DFT results

Task: estimate the rVV10 result for CuOCl in Pna2<sub>1</sub>, no. 33 (remark: doubtful: the gap is so narrow that the bands may be crossed or inverted).
Answer: calculated band gap 0.03 eV

Task: estimate the r2SCAN meta-GGA result for Sc7Ge2Te2 in Imm2 (-0.75% uniaxial strain along [001]).
Answer: density of states within about 0.4 eV of the Fermi level 0.891 states/eV per atom, energy relative to the unstrained cell 0.488 meV/atom and uniaxial stress, positive in tension -0.688 GPa

Q: What does r2SCAN+D3(BJ) give for TaPtS4 in P2/m?
A: The lattice constant a is 5.666 Å, the lattice constant b is 3.508 Å, the lattice constant c is 6.002 Å, the density is 7.019 g/cm³, the mean distance to the nearest neighbour is 2.422 Å and the β of the conventional cell is 90.27 °.

Q: What does GGA-PBEsol give for CuTi2Sb3 in P-4m2?
A: The volume is 19.1 Å³/atom.
In the lab, CuTi2Sb3 (P-4m2) shows a volume of 22.18 Å³/atom (diffraction).

Q: What does SevenNet-0 (machine-learned potential) give for CuO<sub>2</sub>F in C222<sub>1</sub>, no. 20?
A: The volume is 12.0 Å³/atom.

Q: What does HSE06 hybrid DFT give for RbPb<sub>2</sub>F<sub>5</sub> in I4/mmm, no. 139?
A: The calculated smallest direct gap is 4.974 eV.

Task: estimate the r2SCAN+D3(BJ) result for C<sub>7</sub>H<sub>6</sub>N<sub>4</sub>Te in P-1, no. 2 (remark: doubtful: the cell isn't fully relaxed).
Answer: hole mass (harmonic mean over directions) 2.735 m_e

Q: What does GGA-PBEsol give for Na<sub>4</sub>NpO<sub>5</sub> in I4/m, no. 87?
A: The elastic constant C44 is 43.34 GPa, the largest spin moment on one atom is 0.921 μB, the Poisson's ratio (Hill average) is 0.223, the longitudinal speed of sound in a polycrystal is 4.283 km/s, the transverse speed of sound in a polycrystal is 2.558 km/s and the elastic Debye temperature is 358.5 K.

Task: estimate the revTPSS result for A15 Ti3Ir in Pm-3n (remark: doubtful: the cells may differ in a second way, such as a distortion that only some of them made, so their differences needn't come from the stated change).
Answer: density of states within about 0.2 eV of the Fermi level 1.349 states/eV per atom

Task: estimate the GGA-PBEsol result for ordered SnCd<sub>0.5</sub>Hg<sub>0.5</sub>Te<sub>2</sub> in P2/m, no. 10.
Answer: energy of formation -0.21 eV/atom

Q: What does optB88-vdW give for Hf<sub>2</sub>NbSi<sub>2</sub>Ge in Cmmm, no. 65 (fixed Hf<sub>2</sub>VSi<sub>2</sub>Ge cell) (remark: doubtful)?
A: The density of states within about 0.2 eV of the Fermi level is 0.464 states/eV per atom.

Task: estimate the MACE-MPA-0 (machine-learned potential) result for Ir<sub>2</sub>Ni<sub>4</sub>Ga<sub>2</sub>C in P4/mmm, no. 123.
Answer: energy of formation -0.20 eV/atom

Q: What does r2SCAN0 give for BeZnSe<sub>2</sub> in Cm, no. 8 (+1.6% axial strain in the [010] direction)?
A: The calculated smallest direct gap is 4.515 eV.

Task: estimate the vdW-DF2 result for Ta<sub>3</sub>CrAl<sub>2</sub>C<sub>2</sub> in P3m1, no. 156.
Answer: density of states within about 0.2 eV of the Fermi level 0.393 states/eV per atom

Task: estimate the rSCAN result for ScTaO4 in Cmmm (+2% uniaxial strain along [010]).
Answer: energy relative to the unstrained cell 3.767 meV/atom and uniaxial stress, positive in tension 5.409 GPa

Task: estimate the r2SCAN meta-GGA result for ZrCo<sub>6</sub>Ge<sub>4</sub>Si<sub>2</sub> in P-6m2, no. 187 (+3% (0001) biaxial strain, out-of-plane dimension fixed).
Answer: density of states within about 0.4 eV of the Fermi level 0.601 states/eV per atom, energy relative to the unstrained cell 26.81 meV/atom and mean in-plane stress, positive in tension 10.77 GPa

Task: estimate the HSEsol result for PbSnCdSe3 in I4mm.
Answer: volume 25.9 Å³/atom

Task: estimate the rev-vdW-DF2 result for 1T-TiSe<sub>2</sub> in P-3m1, no. 164 (+1.5% axial strain in the [11-20] direction).
Answer: density of states within about 0.2 eV of the Fermi level 0.333 states/eV per atom, mean Fermi velocity 3.624 10⁵ m/s, energy relative to the unstrained cell 1.340 meV/atom and uniaxial stress, positive in tension 1.504 GPa

Q: What does HSE06+D3 give for C20H18 in C2?
A: The calculated smallest direct gap is 4.159 eV and the hole mass (harmonic mean over directions) is 3.066 m_e.

Q: What does vdW-DF2 give for O in I4/mmm, no. 139 (at 4 GPa)?
A: The volume is 10.4 Å³/atom.

Task: estimate the GGA-PBEsol result for Ta<sub>2</sub>Co<sub>6</sub>B in Fm-3m, no. 225 (in the ferromagnetic phase).
Answer: net moment 0.09 μB/atom

Q: What does HSE06+D3 give for C<sub>14</sub>H<sub>8</sub>O<sub>2</sub> in P2<sub>1</sub>/c, no. 14 (at 0.5 GPa)?
A: The mean electron mass is 2.73 m_e.

Task: estimate the r2SCAN meta-GGA result for Ce<sub>2</sub>ZrO<sub>6</sub> in P-3m1, no. 164.
Answer: energy of formation -3.74 eV/atom

Task: estimate the GGA-PBEsol result for TiCo<sub>7</sub> in P-6m2, no. 187 (remark: doubtful).
Answer: density of states within about 0.2 eV of the Fermi level 1.095 states/eV per atom, spin polarisation near the Fermi level -53.59 %, shear modulus (Hill average) 95.70 GPa, Young's modulus (Hill average) 252.0 GPa, elastic constant C11 357.1 GPa and elastic constant C12 196.2 GPa